compound  symmetry  case  experiment  method  remark  result
TeSePtS6  Cm  -  -  PET-OMat-S+D3(BJ) (machine-learned potential)  -  E_f -0.10 eV/atom
Eu4PtPd  C2/m  -  -  HISS  -  atomic volume 38.5 Å^3/atom
Ba2Nb2O7  C2/m  at 12 GPa  -  DFT (PBEsol)  without LO-TO splitting  highest phonon wavenumber at q = 0 (without LO–TO splitting) 834 cm-1
ordered PrMn2Si1.5Ge0.5  Amm2  -  -  DFT (PBEsol)  -  average distance from Ge to its 5 nearest neighbors 2.427 Å
pseudowollastonite-type SrSiO3  -  -  -  GW (G₀W₀@PBEsol)  -  computed band gap E_g 7.07 eV
ScGaO3  R32  -  -  DFT (PBEsol)  doubtful  harmonic mean of the directional hole effective masses 1.376 m₀
AlGaSe2  Cm  on the lattice of AlGaTe2  -  DFT-LDA  -  computed band gap E_g 0.90 eV
MgZnGe  F-43m  -  -  DFT (PBEsol)  -  Θ_D (elastic) 291.6 K
Ta2CrCo  Fm-3m  fixed Ta2CrRu cell  -  HSE06 hybrid DFT  -  computed band gap E_g 0.00 eV
TbAgTe2  P-42_1m  -  -  r2SCAN meta-GGA  -  largest atomic spin magnetic moment 5.775 μ_B
TiCo2Ge  Fm-3m  (110) plane strained biaxially by -1%  -  mTASK  -  density of states within about 0.2 eV of the Fermi energy 0.179 states/eV per atom; average Fermi velocity 4.753 10⁵ m/s; spin polarization ratio near the Fermi energy 99.58 %; largest atomic spin magnetic moment 1.287 μ_B
NbNiAs  P-62m  on the lattice of MoNiAs  -  HSE06 hybrid DFT  -  density of states within about 0.2 eV of the Fermi energy 0.378 states/eV per atom
Zr4Cu3PdAl4  P2/m  -  -  DFT (PBEsol)  -  K_0 134 GPa
TlBiS2  R-3m  -  thermal conductivity 0.875 W/(m K) (300 K)  DFT (PBEsol)  -  κ_l,avg (300 K) 1.293 W/m-K; lattice contribution to the thermal conductivity normal to the c axis at 300 K 1.399 W/m-K; c-axis κ_lat at 300 K 1.082 W/m-K; directionally averaged lattice thermal conductivity at 300 K without isotope scattering 1.294 W/m-K
1T-PtS2  -  -  band gap 0.7 eV (powder, quoted from Hulliger)  QSGW  -  computed band gap E_g 1.15 eV
Pt2Cu3  R-3m  (0001) plane strained biaxially by +2.4%  -  SevenNet-l3i5 (machine-learned potential)  -  lowest zone-centre optic mode frequency (negative when imaginary) 51.83 cm-1
CaYSe2  R-3m  -  -  DFT (PBEsol)  -  density of states within about 0.2 eV of the Fermi energy 0.356 states/eV per atom; average Fermi velocity 6.450 10⁵ m/s; VRH shear modulus G 41.68 GPa; VRH-averaged elastic modulus E 103.8 GPa; C11 121.3 GPa; C12 33.42 GPa
MgGa2Se4  P-42m  -  MgGa2Se4 (defect chalcopyrite-like, tetragonal, I-4): band gap 2.96 eV (powder, 300 K, UV-Vis-NIR diffuse reflectance)  HSE06 hybrid DFT  -  computed min. direct gap 2.259 eV
Zr4Au  I4/mmm  -  -  HSE06 hybrid DFT  -  density of states within about 0.2 eV of the Fermi energy 0.783 states/eV per atom
MgZn4Se4Te  Imm2  -  -  PET-MAD-S 1.6 (machine-learned potential)  -  VRH shear modulus G 25.48 GPa; VRH-averaged elastic modulus E 66.12 GPa; Poisson's ratio (Voigt–Reuss–Hill average) 0.297; polycrystalline longitudinal elastic wave velocity v_l 4.235 km/s; transverse sound velocity v_t of the polycrystalline aggregate 2.274 km/s; Θ_D (elastic) 260.0 K
Y3AlO  Pm-3m  -  -  WC  -  density of states within about 0.2 eV of the Fermi energy 0.554 states/eV per atom; VRH shear modulus G 53.11 GPa; VRH-averaged elastic modulus E 132.7 GPa; C11 161.6 GPa; C12 51.65 GPa; C44 51.90 GPa
YSeF  P4/nmm  -  -  DFT (PBEsol)  doubtful  average ε_∞ 7.150; long-wavelength refractive index n_∞ averaged over polarisation directions 2.674
WNi6Zn  P4/mmm  -  -  PET-OMat-S (machine-learned potential)  without LO-TO splitting  highest phonon wavenumber at q = 0 (without LO–TO splitting) 274 cm-1
Hf2MnIr  I4/mmm  -  -  DFT-LDA  -  density of states within about 0.4 eV of the Fermi energy 0.446 states/eV per atom
CsSrSb  P4/nmm  -  -  PET-OMat-S+D3(BJ) (machine-learned potential)  -  E_f -0.79 eV/atom
TlSbF4  C2  -  -  r2SCAN meta-GGA  -  average distance from the Sb site to its 4 nearest neighbors 2.016 Å
Zr5C2N3  P-6m2  -  -  HISS  -  computed band gap E_g 0.00 eV
AuAgIn3Sn  Pmm2  at 1.5 GPa  -  DFT (PBEsol)  without LO-TO splitting  highest phonon wavenumber at q = 0 (without LO–TO splitting) 158 cm-1
ordered Sc0.625Ga0.375N  Pmmm  fixed Sc5In3N8 cell  -  HSE06 hybrid DFT  -  computed min. direct gap 1.881 eV
AuIn2Sn  I-4m2  -  -  HSE06 hybrid DFT  -  density of states within about 0.2 eV of the Fermi energy 0.387 states/eV per atom; average Fermi velocity 13.10 10⁵ m/s
PtNi  R-3m  (11-20) plane strained biaxially by +1%  unstrained Ni0.5Pt0.5 (alloy, Fm-3m): ordered moment 0.28 μB (for Ni, magnetic diffuse neutron scattering)  LDA+SOC  -  density of states within about 0.2 eV of the Fermi energy 1.655 states/eV per atom; largest atomic spin magnetic moment 0.700 μ_B; maximum absolute site-resolved orbital moment m_orb 0.068 μ_B
Zn5S3Te2  R3m  -  -  r2SCAN meta-GGA  -  computed band gap E_g 0.70 eV